compound; symmetry; case; method; remark; result; measured
alpha-Bi2Rh(010) slab; -; film thickness 10.2 Å; DFT (r2SCAN); -; theoretical VBM–CBM gap 0.00 eV; bulk Bi2Rh (phase not stated): band gap 0 eV (a metal, no gap)
Bi2CeLi3; No. 164; -; PBEsol+D3(BJ); -; magnetization M 0.16 μB/atom; -
CGe6SiSn4; No. 8; -; hybrid DFT (HSE06); -; ΔE_f 0.27 eV/atom; -
AuZn2Zr; No. 63; -; DFT (LDA); -; mean density of states in a window of roughly ±0.4 eV centred on E_F 0.476 states/eV per atom; -
CoNi4Sc5(110) slab; No. 123; film thickness 8.8 Å; hybrid DFT (HSE06); doubtful: it includes the strain energy of another functional's geometry; surface energy per unit area 1.53 J/m2; -
Cu3STe3V; No. 160; -; SCAN; -; atomic volume 23.5 Å3/atom; -
Al2AuZr; -; film with its surfaces parallel to the (001) planes, thickness: approx. 13 Å, indexing: ordered cell, substitution: Sn for outermost Al; hybrid DFT (HSE06); -; mean density of states in a window of roughly ±0.2 eV centred on E_F 0.366 states/eV per atom; -
H2HfTe; No. 160; -; DFT (r2SCAN); -; "theoretical largest energy gap near the Fermi level 0.537 eV; theoretical occupied-unoccupied gap 0.537 eV"; -
Ag2LaZn2; -; film with its surfaces parallel to the (100) planes, thickness: approx. 8 Å, indexing: ordered cell, substitution: Au for outermost Ag; DFT (r2SCAN); -; work function 3.58 eV; -
Bi3GaO6; No. 14; substitutional S on the O site (site 2 of 3), sublattice concentration 1/24; DFT (r2SCAN); doubtful: it includes the strain energy of another functional's geometry; substitution energy 1.71 eV; -
Ta4WMo5; P4/mmm; (110) surface, 6.8 Å film; hybrid DFT (HSE06); -; work function 4.76 eV; -
MnFe; P-6m2; (11-20) surface, 8.5 Å film; DFT (r2SCAN); doubtful: it includes the strain energy of another functional's geometry; surface energy per unit area 2.41 J/m2; -
InGaNSb; Pmn21; (100) surface, 11.5 Å film; r2SCAN+SOC; -; EA 4.30 eV; -
Cl2O5Sb4; No. 14; substitutional Te on the Cl site, sublattice concentration 1/8; optB86b-vdW; doubtful: it includes the strain energy of another functional's geometry; substitution energy 2.96 eV; -
ordered CdS0.5Te0.5(010) slab; No. 26; film thickness 7.5 Å; HISS+SOC; -; theoretical min. direct gap 1.951 eV; -
AlCu4N4Sc3Sr4; No. 107; -; DFT (PBEsol); -; ΔE_f -0.50 eV/atom; -
Sn5Te7; P-3m1; -; DFT (LDA); -; mean density of states in a window of roughly ±0.4 eV centred on E_F 0.522 states/eV per atom; -
Au2Y(001) slab; No. 139; film thickness 8.9 Å; HSEsol; -; mean density of states in a window of roughly ±0.2 eV centred on E_F 0.682 states/eV per atom; -
RhSi2Ti2(001) slab; No. 12; film thickness 7.9 Å; DFT (LDA); -; mean density of states in a window of roughly ±0.2 eV centred on E_F 1.089 states/eV per atom; -
TaNbFe2Co2Ga2; P-4m2; -; DFT (PBEsol); -; "crystallographic density D_x 10.61 g cm⁻³; ⟨d_NN⟩ 2.536 Å; average bond length from Nb to its 8 closest atoms 2.539 Å; average bond length from Ta to its 8 closest atoms 2.537 Å"; -
CaLaZnIn; -; (110) film, about 8 Å thick, with Sr for the outermost Ca; DFT (r2SCAN); -; theoretical VBM–CBM gap 0.00 eV; -
TaW14Zr; No. 65; neutral missing W atom (site 2 of 6), 32 atoms per supercell; DFT (PBEsol); -; mean density of states in a window of roughly ±0.4 eV centred on E_F 0.539 states/eV per atom; -
Ag6CaLa2; No. 191; -; r2SCAN+SOC; -; mean density of states in a window of roughly ±0.4 eV centred on E_F 0.644 states/eV per atom; -
FPRhSr; No. 129; substitutional In on the Rh site, sublattice concentration 1/8; DFT (LDA); -; mean density of states in a window of roughly ±0.4 eV centred on E_F 0.374 states/eV per atom; -
PtS4Se4Sn3; No. 1; neutral missing Se atom (site 1 of 4), 24-atom supercell, elemental reference states; HSE06+D3(BJ); doubtful: it includes the strain energy of another functional's geometry; formation energy E_f 1.84 eV; -
Ni3Pt4W2; -; film with its surfaces parallel to the (100) planes, thickness: approx. 8 Å, indexing: ordered cell, substitution: Pd for outermost Ni; DFT (r2SCAN); -; work function 4.30 eV; -
AlN; F-43m; Co substituting for Al, 1 in 27; hybrid DFT (HSE06); doubtful: differences from other cells or methods may come from unequal k-meshes, smearings or other settings; "theoretical largest energy gap near the Fermi level 2.141 eV; theoretical occupied-unoccupied gap 2.141 eV"; undoped AlN (zinc blende, F-43m): band gap 5.34 eV (indirect)
Ba4GaO; No. 31; neutral missing Ba atom (13-fold site), 24 atoms per supercell; hybrid DFT (HSE06); doubtful: a label or description may not fit the structure that was computed; mean density of states in a window of roughly ±0.4 eV centred on E_F 0.745 states/eV per atom; -
AsCoS; No. 31; substitutional Se on the S site, sublattice concentration 1/8; rMS-RPBEl; doubtful: it includes the strain energy of another functional's geometry; substitution energy 0.27 eV; -
ordered In0.5Al0.5S; No. 46; -; PET-MAD-S 1.6 (machine-learned potential); -; lowest optical phonon frequency at Γ (imaginary shown as negative) 35.21 1/cm; -
Br3CsPb; No. 63; -; r2SCAN+D3(BJ); -; orientationally averaged effective hole mass (harmonic average) 0.583 m_e; Br3CsPb (Pnma): hole mass 0.26 m_e (angle-resolved photoelectron spectroscopy)
Ga2In2La3(001) slab; No. 12; film thickness 7.8 Å; DFT (r2SCAN); -; theoretical VBM–CBM gap 0.00 eV; -